Na2AgPO4 [I-42m, no. 121] / HSE06 hybrid DFT / calculated energy band gap 3.37 eV
Ta2NbWRu2 [Cmmm, no. 65] / optB88-vdW / calculated energy band gap 0.00 eV
Ra2MgF6 [I4/mmm] / HSE06 hybrid DFT / calculated energy band gap 8.52 eV
GaAlB2P4 [Amm2, no. 38], -3% biaxial (001) strain at constant perpendicular cell length / HSE06 hybrid DFT / calculated energy band gap 1.00 eV
4H-zinc sulphide [P63mc, no. 186], at a pressure of 7.5 GPa / vdW-DF2 / calculated energy band gap 2.06 eV [experiment: ZnS (4H, P63mc) at ambient pressure: band gap = 3.85 eV]
CsKH2 [R3m, no. 160], lattice fixed to that of CsRbH2 / PBEsol+D4 / calculated energy band gap 2.52 eV
tetradymite (Bi2Te2S), strained +1.12% in shear between [1-100] and [0001] / HSE06 hybrid DFT / calculated energy band gap 0.74 eV [experiment: unstrained Bi2Te2S (R-3m): band gap = 0.22 eV (polycrystal, from the Seebeck coefficient against temperature)]
pseudocubic Si3P4 [P-43m, no. 215], biaxially strained by -0.75% in the (110) plane / PBE0-1/3 / calculated energy band gap 2.07 eV
PdTe5 [P-1, no. 2] / r2SCAN meta-GGA / calculated energy band gap 0.00 eV
Cu3Zn [P-6m2, no. 187] / GGA-PBEsol / calculated energy band gap 0.00 eV
AuNO2F6 [P2/m, no. 10], at a pressure of 1.5 GPa / DFT-LDA / calculated energy band gap 1.83 eV
costibite cobalt antimony sulfide [Pmn21, no. 31] / HSE12s (remark: doubtful) / calculated energy band gap 0.86 eV [experiment: CoSbS (pararammelsbergite type, Pbca): band gap = 0.5 eV (thermal gap, from data above 600 K, resistivity vs temperature)]
MgIn2SiO6 [R-3, no. 148] / r2SCAN meta-GGA / calculated energy band gap 2.84 eV
ZnZr2N [R-3m] / HSE06 hybrid DFT / calculated energy band gap 0.00 eV
SrSn2S3 [P-3m1, no. 164] / HSE06 hybrid DFT / calculated energy band gap 1.00 eV
ZrSnPtSe6 [Cm, no. 8] / GGA-PBEsol / calculated energy band gap 0.59 eV
MgZn5O6 [P-3m1], at 12 GPa / r2SCAN meta-GGA / calculated energy band gap 2.26 eV
Nb4Mo3Pt [Pmmm, no. 47] / WC / calculated energy band gap 0.00 eV
Li2BaCaSb2 [P-3m1, no. 164] / HSE06 hybrid DFT / calculated energy band gap 0.87 eV
SnHfSi2O8 [C2/m, no. 12] / HSE06 hybrid DFT / calculated energy band gap 4.74 eV
β-HgS [F-43m] / MS1 / calculated energy band gap 0.00 eV [experiment: HgS (F-43m): optical gap = 0.54 eV (film, absorption edge from transmission and reflection)]
barium thiosilicate [Ama2, no. 40] / DD-r2SCANH / calculated energy band gap 4.87 eV
ScZn2 [P6/mmm, no. 191], -3% biaxial (0001) strain at constant perpendicular cell length / HSE06 hybrid DFT / calculated energy band gap 0.00 eV
dicobalt carbide [Pnnm, no. 58], biaxially strained by -0.75% in the (001) plane / HSE06 hybrid DFT / calculated energy band gap 0.00 eV